Calculated properties

When CuCo3O6 in C2/m (double counting: following, bands: r2scan, kelvin: 600) is calculated with r2SCAN+DMFT at 600 K, paramagnetic, with an assumed rate for phonons, the electrical resistivity at 600 K from dynamical mean-field theory is 861 uOhm cm.
We ran r2SCAN+rVV10 on Ag2TiS3 in P31m and found that its atomic volume is 20 A^3/atom.
When monoclinic NbV3O8 in Cm, #8 (temperature: 300) is calculated with Boltzmann equation in the hybrid HSE06 (remark: without scattering by spins), the direction-averaged lattice thermal conductivity κ_lat at 300 K from the HSE06 phonon BTE is 6.81 W/m-K, the smallest eigenvalue of κ_lat (HSE06, phonon BTE, T = 300 K) is 5.01 W/m-K and the HSE06 Boltzmann-transport lattice thermal conductivity anisotropy (highest/lowest direction) at 300 K is 1.90.
We ran DFT (r2SCAN) on the (100) surface of AgNbO3 in Pbcm and found that its surface energy per unit area is 0.8 J m⁻².
When orthorhombic ScO(021) surface in Pmmn, #59 is calculated with DFT (r2SCAN), the surface energy per unit area is 1.3 J m⁻².
We ran PBEsol, with HSE06's band energies on tetragonal AgAl3Sb2Te2 in P-4m2, #115 (carriers: holes) and found that its mobility of holes along the most favourable axis, computed using full matrix elements is 460 cm2/V·s, its basal-plane hole mobility (tetragonal, trigonal or hexagonal crystal) is 460 cm2/V·s, its hole mobility μ_h along the tetragonal, trigonal or hexagonal c axis is 300 cm2/V·s, its hole weighted mobility μ_w (mobility × DOS mass^(3/2)) is 90 cm2/V·s, its τ_m (holes) is 110 fs and its magnitude of the Seebeck coefficient at a hole concentration of 10¹⁸ cm⁻³ in that model is 340 μV K⁻¹.
We ran DFT (PBEsol) on the (0001) surface of LiMg6B2 in P3m1 and found that its surface energy per unit area is 0.4 J m⁻².
We ran DFT (r2SCAN) on orthorhombic BeSiP2(210) surface in Pna21, #33 (remark: may be polar) and found that its surface energy per unit area is 1.1 J m⁻².
When TiO2 in P42/nmc is calculated with DFT (r2SCAN), the atomic volume is 10 A^3/atom. Experimentally, TiO2 (P42/mnm) has a volume of 10.40 Å³/atom (diffraction).
We ran r2SCAN+rVV10 on monoclinic Pd3As2Se4 in C2/c, #15 and found that its mass density is 6.76 g/cm³, its decomposition energy ΔE_d (compound minus competing phases) is 43 meV per atom and its atomisation energy per atom is 3.69 eV atom⁻¹.
We ran hybrid DFT (HSE06) on NaZn2InTe4 in I-42m and found that its net magnetic moment μ is 0.0 Bohr magnetons per atom.
When La4NdRu4As2P2O6 in I4/mmm is calculated with DFT (r2SCAN), the mass density is 6.94 g/cm³ and the density of states at the Fermi energy is 0.263 per eV per atom.
When Os2AgB3 in P-3m1 is calculated with r2SCAN+rVV10, the net magnetic moment μ is 0.0 Bohr magnetons per atom.
We ran r2SCAN+U on tetragonal MnF4 in I41md, #109 and found that its max. atomic moment is 2.39 μB, its saturation magnetization is 0.61 T and its min(E_non-FM) − E_FM is 1 meV per magnetic atom.
When zinc blende Ge0.5Si0.5 is calculated with DFT (r2SCAN), the mass density is 3.92 g/cm³, the decomposition energy ΔE_d (compound minus competing phases) is 14 meV per atom and the atomisation energy per atom is 4.26 eV atom⁻¹.
When cubic La6Mg23Bi in Fm-3m, #225 is calculated with r2SCAN, at 300 K with vibrations, the phonon-corrected volume V at 300 K from the r2SCAN meta-GGA is 27.07 A^3/atom.
When the (107) surface of Ca3AgHClF3 in Imm2 is calculated with DFT (r2SCAN) (remark: may be polar), the surface energy per unit area is 0.5 J m⁻².
When tetragonal Tl2HgInO4 in P4/mmm, #123 is calculated with DFT (r2SCAN), the heat of formation is -0.6 eV atom⁻¹.
We ran r2SCAN+rVV10 on orthorhombic ZnAlSbTe in Pmn21, #31 and found that its shear modulus μ is 28 GPa and its elastic modulus (E) is 72 GPa.
When tetragonal Na4RhH4 in I4/m, #87 is calculated with DFT (r2SCAN), the bulk modulus B_0 is 28 GPa.
We ran DFT (PBEsol) on hexagonal LuMoC2 in P63/mmc, #194 and found that its heat of formation is -0.4 eV atom⁻¹.
We ran DFT (r2SCAN) on trigonal Sc3SeS2 in P-3m1, #164 and found that its bulk modulus B_0 is 100 GPa.
We ran hybrid DFT (HSE06) on monoclinic Ba4YBi2NbO12 in P2/m, #10 and found that its theoretical E_g (direct) is 2.57 eV.
We ran DFT (PBEsol) on rhombohedral LiCaPdAgSb2 in R3m, #160 and found that its atomic volume is 22 A^3/atom.
When rhombohedral MgTiF6 in R-3, #148 is calculated with DD-r2SCANH, the lowest direct band-to-band transition energy minus band gap in DD-r2SCANH is 0.00 eV.
When Ca2Ge in Fm-3m is calculated with DFT (r2SCAN), the mass density is 2.75 g/cm³, the decomposition energy ΔE_d (compound minus competing phases) is -75 meV per atom and the atomisation energy per atom is 3.41 eV atom⁻¹.
When monoclinic Cu2MgHfO4 in P2/m, #10 is calculated with hybrid DFT (HSE06), the theoretical E_g (direct) is 3.40 eV.
When tolovkite (IrSbS) in P213, #198 is calculated with DFT (r2SCAN), the optical dielectric constant calculated with r2SCAN is 14.47.
When tetragonal W5B4C in P-4m2, #115 is calculated with DFT (r2SCAN), the TDDFT reflectance at 58.4 nm is 42.5 %, the TDDFT reflectance at 30.4 nm is 0.29 %, the inverse absorption coefficient α⁻¹ at 58.4 nm from time-dependent density functional theory is 5.5 nm and the inverse absorption coefficient α⁻¹ at 30.4 nm from time-dependent density functional theory is 22.5 nm.
When Na2NiHfO4 in P2/m is calculated with DFT (r2SCAN), the max. atomic moment is 1.64 μB, the saturation magnetization is 0.00 T and the min(E_non-FM) − E_FM is -4 meV per magnetic atom.
When triclinic NaLaSn2(P2S6)2 in P1, #1 is calculated with SCAN, the heat of formation is -0.8 eV atom⁻¹.
We ran DFT (r2SCAN) on Li13Ni6Ge5O21F3 in Cm and found that its max. atomic moment is 1.59 μB, its saturation magnetization is 0.00 T and its min(E_non-FM) − E_FM is -84 meV per magnetic atom.